DFT results

half-Heusler yttrium platinum bismuth by r²SCAN → speed of sound (longitudinal, polycrystalline) 3.809 km s⁻¹, transverse sound velocity vt of the polycrystalline aggregate 2.052 km s⁻¹, θD^el 232.9 K [experiment: Debye temperature = 222 K (single crystal, calorimetric, relaxation calorimetry)]